{"compound": "tetragonal Y₅AuTe₄", "space_group": "I4/m, tetragonal", "method": "r²SCAN+rVV10", "remark": "without scattering by electrons; metallic, and in good metals electrons carry most of the heat; the lattice part leaves out scattering by electrons, so may be too high", "lattice thermal conductivity along a at 300 K by the Boltzmann equation in r2SCAN [W/(m K)]": 7.84, "lattice thermal conductivity along b at 300 K by the Boltzmann equation in r2SCAN [W/(m K)]": 7.84, "lattice thermal conductivity along c at 300 K by the Boltzmann equation in r2SCAN [W/(m K)]": 13.75, "mean lattice thermal conductivity with one isotope of each element at 300 K by the Boltzmann equation in r2SCAN [W/(m K)]": 9.97, "lattice thermal conductivity in its best direction at 300 K by the Boltzmann equation in r2SCAN [W/(m K)]": 13.75}
{"compound": "rhombohedral Sr₂Hf₇O₁₆", "space_group": "R3̄, rhombohedral", "method": "r2SCAN", "lattice thermal conductivity along a at 300 K by the Boltzmann equation in r2SCAN [W/(m K)]": 5.45, "lattice thermal conductivity along b at 300 K by the Boltzmann equation in r2SCAN [W/(m K)]": 5.45, "lattice thermal conductivity along c at 300 K by the Boltzmann equation in r2SCAN [W/(m K)]": 6.63, "free path beyond which half of the heat is carried at 300 K by the Boltzmann equation in r2SCAN [nm]": 43.0, "mean lattice thermal conductivity with one isotope of each element at 300 K by the Boltzmann equation in r2SCAN [W/(m K)]": 5.85, "share of the heat-carrying phonons' scattering that is by four-phonon collisions at 300 K by the Boltzmann equation in r2SCAN [%]": 4.5}
{"compound": "cubic Zr₃Al₃N", "space_group": "Fd3̄m, cubic", "method": "r2SCAN", "remark": "without scattering by electrons; metallic, and in good metals electrons carry most of the heat; the lattice part leaves out scattering by electrons, so may be too high", "lattice thermal conductivity along a at 300 K by the Boltzmann equation in r2SCAN [W/(m K)]": 9.55, "lattice thermal conductivity along b at 300 K by the Boltzmann equation in r2SCAN [W/(m K)]": 9.55, "lattice thermal conductivity along c at 300 K by the Boltzmann equation in r2SCAN [W/(m K)]": 9.55, "mean lattice thermal conductivity with one isotope of each element at 300 K by the Boltzmann equation in r2SCAN [W/(m K)]": 9.96, "lattice thermal conductivity in r2SCAN at 300 K in the best direction [W/(m K)]": 9.55}
{"compound": "orthorhombic Mg₂TaN₃", "space_group": "Cmc2₁, orthorhombic", "method": "r2SCAN", "lattice thermal conductivity along a at 300 K by the Boltzmann equation in r2SCAN [W/(m K)]": 31.35, "lattice thermal conductivity along b at 300 K by the Boltzmann equation in r2SCAN [W/(m K)]": 32.20, "lattice thermal conductivity along c at 300 K by the Boltzmann equation in r2SCAN [W/(m K)]": 37.55, "free path beyond which half of the heat is carried at 300 K by the Boltzmann equation in r2SCAN [nm]": 184.6, "mean lattice thermal conductivity with one isotope of each element at 300 K by the Boltzmann equation in r2SCAN [W/(m K)]": 34.43, "share of the heat-carrying phonons' scattering that is by four-phonon collisions at 300 K by the Boltzmann equation in r2SCAN [%]": 2.3}
{"compound": "rhombohedral HgGaSbTe", "space_group": "R3m, rhombohedral", "method": "r²SCAN+rVV10", "remark": "without scattering by electrons", "lattice thermal conductivity along a at 300 K by the Boltzmann equation in r2SCAN [W/(m K)]": 2.17, "lattice thermal conductivity along b at 300 K by the Boltzmann equation in r2SCAN [W/(m K)]": 2.17, "lattice thermal conductivity along c at 300 K by the Boltzmann equation in r2SCAN [W/(m K)]": 1.21, "mean lattice thermal conductivity with one isotope of each element at 300 K by the Boltzmann equation in r2SCAN [W/(m K)]": 1.86, "lattice thermal conductivity in its best direction at 300 K by the Boltzmann equation in r2SCAN [W/(m K)]": 2.17}
{"compound": "rhombohedral ordered ZnSe₀.₈S₀.₂", "space_group": "R3m, rhombohedral", "method": "r2SCAN", "lattice thermal conductivity along a at 300 K by the Boltzmann equation in r2SCAN [W/(m K)]": 15.73, "lattice thermal conductivity along b at 300 K by the Boltzmann equation in r2SCAN [W/(m K)]": 15.73, "lattice thermal conductivity along c at 300 K by the Boltzmann equation in r2SCAN [W/(m K)]": 13.33, "free path beyond which half of the heat is carried at 300 K by the Boltzmann equation in r2SCAN [nm]": 213.2, "mean lattice thermal conductivity with one isotope of each element at 300 K by the Boltzmann equation in r2SCAN [W/(m K)]": 15.56, "share of the heat-carrying phonons' scattering that is by four-phonon collisions at 300 K by the Boltzmann equation in r2SCAN [%]": 13.7}
{"compound": "orthorhombic Ra₂Y₂O₅", "space_group": "Pbam, orthorhombic", "method": "r2SCAN", "lattice thermal conductivity along a at 300 K by the Boltzmann equation in r2SCAN [W/(m K)]": 2.40, "lattice thermal conductivity along b at 300 K by the Boltzmann equation in r2SCAN [W/(m K)]": 2.08, "lattice thermal conductivity along c at 300 K by the Boltzmann equation in r2SCAN [W/(m K)]": 2.07, "free path beyond which half of the heat is carried at 300 K by the Boltzmann equation in r2SCAN [nm]": 23.0, "mean lattice thermal conductivity with one isotope of each element at 300 K by the Boltzmann equation in r2SCAN [W/(m K)]": 2.19, "share of the heat-carrying phonons' scattering that is by four-phonon collisions at 300 K by the Boltzmann equation in r2SCAN [%]": 7.8}
{"compound": "monoclinic ordered Mg₀.₂₅Zn₀.₇₅O", "space_group": "Cm, monoclinic", "method": "r²SCAN+rVV10", "lattice thermal conductivity along a at 300 K by the Boltzmann equation in r2SCAN [W/(m K)]": 26.47, "lattice thermal conductivity along b at 300 K by the Boltzmann equation in r2SCAN [W/(m K)]": 31.41, "lattice thermal conductivity along c at 300 K by the Boltzmann equation in r2SCAN [W/(m K)]": 25.63, "free path beyond which half of the heat is carried at 300 K by the Boltzmann equation in r2SCAN [nm]": 99.0, "mean lattice thermal conductivity with one isotope of each element at 300 K by the Boltzmann equation in r2SCAN [W/(m K)]": 30.21, "share of the heat-carrying phonons' scattering that is by four-phonon collisions at 300 K by the Boltzmann equation in r2SCAN [%]": 9.0}
{"compound": "tetragonal CuBe₂GaSe₄", "space_group": "I4̄2m, tetragonal", "method": "r2SCAN", "lattice thermal conductivity along a at 300 K by the Boltzmann equation in r2SCAN [W/(m K)]": 17.79, "lattice thermal conductivity along b at 300 K by the Boltzmann equation in r2SCAN [W/(m K)]": 17.79, "lattice thermal conductivity along c at 300 K by the Boltzmann equation in r2SCAN [W/(m K)]": 15.26, "free path beyond which half of the heat is carried at 300 K by the Boltzmann equation in r2SCAN [nm]": 175.0, "mean lattice thermal conductivity with one isotope of each element at 300 K by the Boltzmann equation in r2SCAN [W/(m K)]": 17.67, "share of the heat-carrying phonons' scattering that is by four-phonon collisions at 300 K by the Boltzmann equation in r2SCAN [%]": 9.2}
{"compound": "Co2FeO4", "space_group": "Imma", "method": "r2SCAN", "remark": "without scattering by spins", "lattice thermal conductivity along a at 300 K by the Boltzmann equation in r2SCAN [W/(m K)]": 25.68, "lattice thermal conductivity along b at 300 K by the Boltzmann equation in r2SCAN [W/(m K)]": 22.93, "lattice thermal conductivity along c at 300 K by the Boltzmann equation in r2SCAN [W/(m K)]": 21.89, "mean lattice thermal conductivity with one isotope of each element at 300 K by the Boltzmann equation in r2SCAN [W/(m K)]": 23.54, "lattice thermal conductivity in its best direction at 300 K by the Boltzmann equation in r2SCAN [W/(m K)]": 25.68}
{"compound": "orthorhombic SrPt₃O₆", "space_group": "Cmmm, orthorhombic", "method": "r2SCAN", "lattice thermal conductivity along a at 300 K by the Boltzmann equation in r2SCAN [W/(m K)]": 37.80, "lattice thermal conductivity along b at 300 K by the Boltzmann equation in r2SCAN [W/(m K)]": 33.95, "lattice thermal conductivity along c at 300 K by the Boltzmann equation in r2SCAN [W/(m K)]": 43.77, "free path beyond which half of the heat is carried at 300 K by the Boltzmann equation in r2SCAN [nm]": 135.8, "mean lattice thermal conductivity with one isotope of each element at 300 K by the Boltzmann equation in r2SCAN [W/(m K)]": 39.04, "share of the heat-carrying phonons' scattering that is by four-phonon collisions at 300 K by the Boltzmann equation in r2SCAN [%]": 7.3}
{"compound": "orthorhombic Ga₄P₃N", "space_group": "Amm2, orthorhombic", "method": "r²SCAN+rVV10", "remark": "without scattering by electrons", "lattice thermal conductivity along a at 300 K by the Boltzmann equation in r2SCAN [W/(m K)]": 17.61, "lattice thermal conductivity along b at 300 K by the Boltzmann equation in r2SCAN [W/(m K)]": 25.78, "lattice thermal conductivity along c at 300 K by the Boltzmann equation in r2SCAN [W/(m K)]": 20.51, "mean lattice thermal conductivity with one isotope of each element at 300 K by the Boltzmann equation in r2SCAN [W/(m K)]": 21.81, "lattice thermal conductivity in its best direction at 300 K by the Boltzmann equation in r2SCAN [W/(m K)]": 25.78}
{"compound": "hexagonal LaSeF", "space_group": "P6₃/mmc, hexagonal", "method": "r2SCAN", "lattice thermal conductivity along a at 300 K by the Boltzmann equation in r2SCAN [W/(m K)]": 5.31, "lattice thermal conductivity along b at 300 K by the Boltzmann equation in r2SCAN [W/(m K)]": 5.31, "lattice thermal conductivity along c at 300 K by the Boltzmann equation in r2SCAN [W/(m K)]": 4.91, "free path beyond which half of the heat is carried at 300 K by the Boltzmann equation in r2SCAN [nm]": 18.3, "mean lattice thermal conductivity with one isotope of each element at 300 K by the Boltzmann equation in r2SCAN [W/(m K)]": 5.28, "share of the heat-carrying phonons' scattering that is by four-phonon collisions at 300 K by the Boltzmann equation in r2SCAN [%]": 13.8}
{"compound": "tetragonal La₅AuTe₄", "space_group": "I4/m, tetragonal", "method": "r²SCAN+rVV10", "remark": "without scattering by electrons; metallic, and in good metals electrons carry most of the heat; the lattice part leaves out scattering by electrons, so may be too high", "lattice thermal conductivity along a at 300 K by the Boltzmann equation in r2SCAN [W/(m K)]": 7.45, "lattice thermal conductivity along b at 300 K by the Boltzmann equation in r2SCAN [W/(m K)]": 7.45, "lattice thermal conductivity along c at 300 K by the Boltzmann equation in r2SCAN [W/(m K)]": 14.76, "mean lattice thermal conductivity with one isotope of each element at 300 K by the Boltzmann equation in r2SCAN [W/(m K)]": 10.04, "lattice thermal conductivity in its best direction at 300 K by the Boltzmann equation in r2SCAN [W/(m K)]": 14.76}
{"compound": "YZnAsO", "space_group": "P4/nmm", "method": "r2SCAN", "lattice thermal conductivity along a at 300 K by the Boltzmann equation in r2SCAN [W/(m K)]": 6.54, "lattice thermal conductivity along b at 300 K by the Boltzmann equation in r2SCAN [W/(m K)]": 6.54, "lattice thermal conductivity along c at 300 K by the Boltzmann equation in r2SCAN [W/(m K)]": 3.02, "free path beyond which half of the heat is carried at 300 K by the Boltzmann equation in r2SCAN [nm]": 15.5, "mean lattice thermal conductivity with one isotope of each element at 300 K by the Boltzmann equation in r2SCAN [W/(m K)]": 5.39, "share of the heat-carrying phonons' scattering that is by four-phonon collisions at 300 K by the Boltzmann equation in r2SCAN [%]": 7.9}
{"compound": "ZnInAsS", "space_group": "R3m", "method": "r²SCAN+rVV10", "lattice thermal conductivity along a at 300 K by the Boltzmann equation in r2SCAN [W/(m K)]": 8.49, "lattice thermal conductivity along b at 300 K by the Boltzmann equation in r2SCAN [W/(m K)]": 8.49, "lattice thermal conductivity along c at 300 K by the Boltzmann equation in r2SCAN [W/(m K)]": 8.72, "free path beyond which half of the heat is carried at 300 K by the Boltzmann equation in r2SCAN [nm]": 104.2, "mean lattice thermal conductivity with one isotope of each element at 300 K by the Boltzmann equation in r2SCAN [W/(m K)]": 8.62, "share of the heat-carrying phonons' scattering that is by four-phonon collisions at 300 K by the Boltzmann equation in r2SCAN [%]": 18.9}
{"compound": "InGaO₃ II", "method": "r2SCAN", "lattice thermal conductivity along a at 300 K by the Boltzmann equation in r2SCAN [W/(m K)]": 24.06, "lattice thermal conductivity along b at 300 K by the Boltzmann equation in r2SCAN [W/(m K)]": 24.06, "lattice thermal conductivity along c at 300 K by the Boltzmann equation in r2SCAN [W/(m K)]": 22.06, "free path beyond which half of the heat is carried at 300 K by the Boltzmann equation in r2SCAN [nm]": 108.5, "mean lattice thermal conductivity with one isotope of each element at 300 K by the Boltzmann equation in r2SCAN [W/(m K)]": 23.50, "share of the heat-carrying phonons' scattering that is by four-phonon collisions at 300 K by the Boltzmann equation in r2SCAN [%]": 3.4}
{"compound": "monoclinic TlMn₂S₄", "space_group": "P2/m, monoclinic", "method": "r2SCAN", "remark": "without scattering by electrons or spins; metallic, and in good metals electrons carry most of the heat; the lattice part leaves out scattering by electrons, so may be too high", "lattice thermal conductivity along a at 300 K by the Boltzmann equation in r2SCAN [W/(m K)]": 1.70, "lattice thermal conductivity along b at 300 K by the Boltzmann equation in r2SCAN [W/(m K)]": 2.07, "lattice thermal conductivity along c at 300 K by the Boltzmann equation in r2SCAN [W/(m K)]": 0.27, "mean lattice thermal conductivity with one isotope of each element at 300 K by the Boltzmann equation in r2SCAN [W/(m K)]": 1.35, "lattice thermal conductivity in its best direction at 300 K by the Boltzmann equation in r2SCAN [W/(m K)]": 2.07}
{"compound": "rhombohedral ordered Cd₀.₅Zn₀.₅Te₀.₅S₀.₅", "space_group": "R3m, rhombohedral", "method": "r²SCAN+rVV10", "lattice thermal conductivity along a at 300 K by the Boltzmann equation in r2SCAN [W/(m K)]": 11.26, "lattice thermal conductivity along b at 300 K by the Boltzmann equation in r2SCAN [W/(m K)]": 11.26, "lattice thermal conductivity along c at 300 K by the Boltzmann equation in r2SCAN [W/(m K)]": 8.01, "free path beyond which half of the heat is carried at 300 K by the Boltzmann equation in r2SCAN [nm]": 122.6, "mean lattice thermal conductivity with one isotope of each element at 300 K by the Boltzmann equation in r2SCAN [W/(m K)]": 10.57, "share of the heat-carrying phonons' scattering that is by four-phonon collisions at 300 K by the Boltzmann equation in r2SCAN [%]": 24.7}
{"compound": "orthorhombic CsErZnTe₃", "space_group": "Cmcm, orthorhombic", "method": "r2SCAN", "lattice thermal conductivity along a at 300 K by the Boltzmann equation in r2SCAN [W/(m K)]": 1.54, "lattice thermal conductivity along b at 300 K by the Boltzmann equation in r2SCAN [W/(m K)]": 0.36, "lattice thermal conductivity along c at 300 K by the Boltzmann equation in r2SCAN [W/(m K)]": 0.87, "free path beyond which half of the heat is carried at 300 K by the Boltzmann equation in r2SCAN [nm]": 12.6, "mean lattice thermal conductivity with one isotope of each element at 300 K by the Boltzmann equation in r2SCAN [W/(m K)]": 0.93, "share of the heat-carrying phonons' scattering that is by four-phonon collisions at 300 K by the Boltzmann equation in r2SCAN [%]": 14.3}
{"compound": "cubic ZnTe", "method": "r²SCAN+rVV10", "lattice thermal conductivity along a at 300 K by the Boltzmann equation in r2SCAN [W/(m K)]": 20.56, "lattice thermal conductivity along b at 300 K by the Boltzmann equation in r2SCAN [W/(m K)]": 20.56, "lattice thermal conductivity along c at 300 K by the Boltzmann equation in r2SCAN [W/(m K)]": 20.56, "free path beyond which half of the heat is carried at 300 K by the Boltzmann equation in r2SCAN [nm]": 457.7, "mean lattice thermal conductivity with one isotope of each element at 300 K by the Boltzmann equation in r2SCAN [W/(m K)]": 21.50, "share of the heat-carrying phonons' scattering that is by four-phonon collisions at 300 K by the Boltzmann equation in r2SCAN [%]": 27.0, "expt.": "thermal conductivity = 0.18 W/(cm K) (cubic, 300 K), thermal conductivity = 18 W/(m K) (300 K)"}
{"compound": "cubic ordered Ga₀.₁₂₅Al₀.₈₇₅P", "space_group": "F4̄3m, cubic", "method": "r²SCAN+rVV10", "lattice thermal conductivity along a at 300 K by the Boltzmann equation in r2SCAN [W/(m K)]": 56.56, "lattice thermal conductivity along b at 300 K by the Boltzmann equation in r2SCAN [W/(m K)]": 56.56, "lattice thermal conductivity along c at 300 K by the Boltzmann equation in r2SCAN [W/(m K)]": 56.56, "free path beyond which half of the heat is carried at 300 K by the Boltzmann equation in r2SCAN [nm]": 286.5, "mean lattice thermal conductivity with one isotope of each element at 300 K by the Boltzmann equation in r2SCAN [W/(m K)]": 57.54, "share of the heat-carrying phonons' scattering that is by four-phonon collisions at 300 K by the Boltzmann equation in r2SCAN [%]": 6.5}
{"compound": "rock salt CaPo", "method": "r2SCAN", "lattice thermal conductivity along a at 300 K by the Boltzmann equation in r2SCAN [W/(m K)]": 8.04, "lattice thermal conductivity along b at 300 K by the Boltzmann equation in r2SCAN [W/(m K)]": 8.04, "lattice thermal conductivity along c at 300 K by the Boltzmann equation in r2SCAN [W/(m K)]": 8.04, "free path beyond which half of the heat is carried at 300 K by the Boltzmann equation in r2SCAN [nm]": 72.0, "mean lattice thermal conductivity with one isotope of each element at 300 K by the Boltzmann equation in r2SCAN [W/(m K)]": 8.06, "share of the heat-carrying phonons' scattering that is by four-phonon collisions at 300 K by the Boltzmann equation in r2SCAN [%]": 19.8}
{"compound": "3C-GaP", "method": "r2SCAN", "lattice thermal conductivity along a at 300 K by the Boltzmann equation in r2SCAN [W/(m K)]": 101.94, "lattice thermal conductivity along b at 300 K by the Boltzmann equation in r2SCAN [W/(m K)]": 101.94, "lattice thermal conductivity along c at 300 K by the Boltzmann equation in r2SCAN [W/(m K)]": 101.94, "free path beyond which half of the heat is carried at 300 K by the Boltzmann equation in r2SCAN [nm]": 726.3, "mean lattice thermal conductivity with one isotope of each element at 300 K by the Boltzmann equation in r2SCAN [W/(m K)]": 112.81, "share of the heat-carrying phonons' scattering that is by four-phonon collisions at 300 K by the Boltzmann equation in r2SCAN [%]": 14.9, "expt.": "thermal conductivity = 75.2 W/(m K) (cubic, 298 K), thermal conductivity = 110 W/(m K) (300 K)"}
{"compound": "Cu2FeGeS4", "space_group": "I-42m", "method": "r2SCAN", "remark": "without scattering by spins", "lattice thermal conductivity along a at 300 K by the Boltzmann equation in r2SCAN [W/(m K)]": 9.41, "lattice thermal conductivity along b at 300 K by the Boltzmann equation in r2SCAN [W/(m K)]": 9.41, "lattice thermal conductivity along c at 300 K by the Boltzmann equation in r2SCAN [W/(m K)]": 9.06, "mean lattice thermal conductivity with one isotope of each element at 300 K by the Boltzmann equation in r2SCAN [W/(m K)]": 9.38, "lattice thermal conductivity in its best direction at 300 K by the Boltzmann equation in r2SCAN [W/(m K)]": 9.41}
{"compound": "Ga2GeO5", "space_group": "Pnnm", "method": "r2SCAN", "lattice thermal conductivity along a at 300 K by the Boltzmann equation in r2SCAN [W/(m K)]": 2.52, "lattice thermal conductivity along b at 300 K by the Boltzmann equation in r2SCAN [W/(m K)]": 3.47, "lattice thermal conductivity along c at 300 K by the Boltzmann equation in r2SCAN [W/(m K)]": 3.35, "free path beyond which half of the heat is carried at 300 K by the Boltzmann equation in r2SCAN [nm]": 11.1, "mean lattice thermal conductivity with one isotope of each element at 300 K by the Boltzmann equation in r2SCAN [W/(m K)]": 3.15, "share of the heat-carrying phonons' scattering that is by four-phonon collisions at 300 K by the Boltzmann equation in r2SCAN [%]": 17.4}
{"compound": "trigonal Ge₂Te₃", "space_group": "P3̄1m, trigonal", "method": "r²SCAN+rVV10", "remark": "without scattering by electrons", "lattice thermal conductivity along a at 300 K by the Boltzmann equation in r2SCAN [W/(m K)]": 2.40, "lattice thermal conductivity along b at 300 K by the Boltzmann equation in r2SCAN [W/(m K)]": 2.40, "lattice thermal conductivity along c at 300 K by the Boltzmann equation in r2SCAN [W/(m K)]": 0.95, "lattice thermal conductivity in its best direction at 300 K by the Boltzmann equation in r2SCAN [W/(m K)]": 2.40}
{"compound": "monoclinic SrAs₂P", "space_group": "C2/m, monoclinic", "method": "r2SCAN", "remark": "without scattering by electrons", "lattice thermal conductivity along a at 300 K by the Boltzmann equation in r2SCAN [W/(m K)]": 3.68, "lattice thermal conductivity along b at 300 K by the Boltzmann equation in r2SCAN [W/(m K)]": 2.74, "lattice thermal conductivity along c at 300 K by the Boltzmann equation in r2SCAN [W/(m K)]": 2.10, "mean lattice thermal conductivity with one isotope of each element at 300 K by the Boltzmann equation in r2SCAN [W/(m K)]": 2.75, "lattice thermal conductivity in its best direction at 300 K by the Boltzmann equation in r2SCAN [W/(m K)]": 3.68}
{"compound": "orthorhombic RbGe₃As₃", "space_group": "Pnma, orthorhombic", "method": "r2SCAN", "lattice thermal conductivity along a at 300 K by the Boltzmann equation in r2SCAN [W/(m K)]": 0.84, "lattice thermal conductivity along b at 300 K by the Boltzmann equation in r2SCAN [W/(m K)]": 4.52, "lattice thermal conductivity along c at 300 K by the Boltzmann equation in r2SCAN [W/(m K)]": 0.35, "free path beyond which half of the heat is carried at 300 K by the Boltzmann equation in r2SCAN [nm]": 15.1, "mean lattice thermal conductivity with one isotope of each element at 300 K by the Boltzmann equation in r2SCAN [W/(m K)]": 1.99, "share of the heat-carrying phonons' scattering that is by four-phonon collisions at 300 K by the Boltzmann equation in r2SCAN [%]": 9.9}
{"compound": "monoclinic Sn₅Se₇", "space_group": "C2/m, monoclinic", "method": "r²SCAN+rVV10", "remark": "without scattering by electrons", "lattice thermal conductivity along a at 300 K by the Boltzmann equation in r2SCAN [W/(m K)]": 0.66, "lattice thermal conductivity along b at 300 K by the Boltzmann equation in r2SCAN [W/(m K)]": 1.76, "lattice thermal conductivity along c at 300 K by the Boltzmann equation in r2SCAN [W/(m K)]": 0.49, "mean lattice thermal conductivity with one isotope of each element at 300 K by the Boltzmann equation in r2SCAN [W/(m K)]": 0.98, "lattice thermal conductivity in its best direction at 300 K by the Boltzmann equation in r2SCAN [W/(m K)]": 1.76}
{"compound": "tetragonal Li₂HgSiTe₄", "space_group": "I4̄2m, tetragonal", "method": "r2SCAN", "lattice thermal conductivity along a at 300 K by the Boltzmann equation in r2SCAN [W/(m K)]": 1.71, "lattice thermal conductivity along b at 300 K by the Boltzmann equation in r2SCAN [W/(m K)]": 1.71, "lattice thermal conductivity along c at 300 K by the Boltzmann equation in r2SCAN [W/(m K)]": 1.20, "free path beyond which half of the heat is carried at 300 K by the Boltzmann equation in r2SCAN [nm]": 34.5, "mean lattice thermal conductivity with one isotope of each element at 300 K by the Boltzmann equation in r2SCAN [W/(m K)]": 1.56, "share of the heat-carrying phonons' scattering that is by four-phonon collisions at 300 K by the Boltzmann equation in r2SCAN [%]": 22.2}
{"compound": "rhombohedral Ba₂AsCl", "space_group": "R3̄m, rhombohedral", "method": "r²SCAN+rVV10", "lattice thermal conductivity along a at 300 K by the Boltzmann equation in r2SCAN [W/(m K)]": 2.56, "lattice thermal conductivity along b at 300 K by the Boltzmann equation in r2SCAN [W/(m K)]": 2.56, "lattice thermal conductivity along c at 300 K by the Boltzmann equation in r2SCAN [W/(m K)]": 1.26, "free path beyond which half of the heat is carried at 300 K by the Boltzmann equation in r2SCAN [nm]": 13.8, "mean lattice thermal conductivity with one isotope of each element at 300 K by the Boltzmann equation in r2SCAN [W/(m K)]": 2.14, "share of the heat-carrying phonons' scattering that is by four-phonon collisions at 300 K by the Boltzmann equation in r2SCAN [%]": 14.5}